Calculated properties

## Ce4NiOS6 in P63mc
DFT-r2SCAN results
heat of formation: -2.28 eV atom⁻¹

## Ba3Au4Sb4 in Immm, orthorhombic
r2SCAN+rVV10 results
heat of formation: -0.81 eV atom⁻¹

## NaCuP2O7 in Cc, monoclinic
DFT-r2SCAN results
heat of formation: -1.95 eV atom⁻¹

## Ca3Si5 in P-62m
DFT-r2SCAN results
heat of formation: -0.43 eV atom⁻¹

## C12H12N2O2 in P21/c
r2SCAN+rVV10 results
heat of formation: -0.15 eV atom⁻¹

## LaSbP2 in Cm
DFT-r2SCAN results
heat of formation: -0.87 eV atom⁻¹

## V6PtSi in Pm-3, cubic
DFT-r2SCAN results
heat of formation: -0.48 eV atom⁻¹

## Li2PtIn in F-43m, cubic
DFT-r2SCAN results
heat of formation: -0.63 eV atom⁻¹

## SrLaMnTiO6 in P1
r2SCAN+U results
heat of formation: -3.21 eV atom⁻¹

## Cs2LiCaI5 in Cmc21
r2SCAN+rVV10 results
heat of formation: -1.72 eV atom⁻¹

## CsNpSe2 in P6_3/mmc, hexagonal
r2SCAN+rVV10 results
heat of formation: -1.80 eV atom⁻¹

## ReIr2 in Cmcm
DFT-r2SCAN results
heat of formation: -0.25 eV atom⁻¹

## Cs2PuO2Cl4 in C2/m
r2SCAN+U results
heat of formation: -2.28 eV atom⁻¹

## Rb2CrI5 in Cm, monoclinic
r2SCAN+U+rVV10 results
heat of formation: -1.07 eV atom⁻¹

## ordered Ba0.5Ca0.5Bi2O4 in R3m, rhombohedral
DFT-r2SCAN results
heat of formation: -1.72 eV atom⁻¹

## ferrous tungstate in Cmmm, orthorhombic
r2SCAN+U results
heat of formation: -1.96 eV atom⁻¹
experiment: FeWO4 (P2/c): formation enthalpy -1155 kJ/mol (298 K)

## KNaNpBr6 in P-31c, trigonal
r2SCAN+U results
heat of formation: -1.78 eV atom⁻¹

## Ca2AgAl in P4/mmm
DFT-r2SCAN results
heat of formation: -0.23 eV atom⁻¹

## C13H17ClN4O4 in P2_1, monoclinic
r2SCAN+rVV10 results
heat of formation: -0.28 eV atom⁻¹

## YbPd in Pnma
DFT-r2SCAN results
heat of formation: -0.84 eV atom⁻¹
experiment: YbPd (Pm-3m): formation enthalpy -132 kJ/mol (Knudsen effusion mass loss and mass spectrometry)

## Ca2RuIr3Ge4 in P-4m2, tetragonal
DFT-r2SCAN results
heat of formation: -0.65 eV atom⁻¹

## In2SnBi2 in C2/m
r2SCAN+rVV10 results
heat of formation: 0.09 eV atom⁻¹

## Rb2TlInBr4 in P2/m
r2SCAN+rVV10 results
heat of formation: -1.38 eV atom⁻¹

## Ti2MoSi in P4/mmm, tetragonal
DFT-r2SCAN results
heat of formation: -0.53 eV atom⁻¹